crystal & space group & system & functional & remark & result & measured \\
\hline
In$_2$ZrF$_6$ & P-3m1 & - & r2SCAN+rVV10 & - & mean atomic volume 17.5 Å^3/atom & - \\
HfTiMoZn & F-43m & - & PBEsol & - & bulk elastic modulus 153 GPa & - \\
Ag$_2$AuIn & P4/mmm & - & HSE06 & without LO-TO splitting & highest phonon wavenumber at q = 0 (without LO–TO splitting) 143 cm-1 & - \\
GaBP$_2$ & P-4m2 & - & LDA & doubtful: the gap is so narrow that the bands may be crossed or inverted & computed band gap 0.13 eV & - \\
δ-Ni$_2$Al$_3$ & - & - & HSE06 & without LO-TO splitting & highest phonon wavenumber at q = 0 (without LO–TO splitting) 374 cm-1 & - \\
SnFe$_3$Ge$_2$ & P6/mmm & -1% [11-20] uniaxial strain & SevenNet-l3i5 (machine-learned potential) & without LO-TO splitting & highest phonon wavenumber at q = 0 (without LO–TO splitting) 278 cm-1 & - \\
TaCo$_3$ & Pmmn & - & PBEsol & - & mean atomic volume 11.7 Å^3/atom & TaCo3 (Pm-3m): volume = 12.36 Å³/atom (diffraction) \\
ZnTe & P6422 & -2.4% uniaxial strain along [1-100], other dimensions held & HSEsol & - & computed lowest direct bandgap 1.446 eV & unstrained ZnTe (F-43m): band gap = 2.28 eV (298 K) \\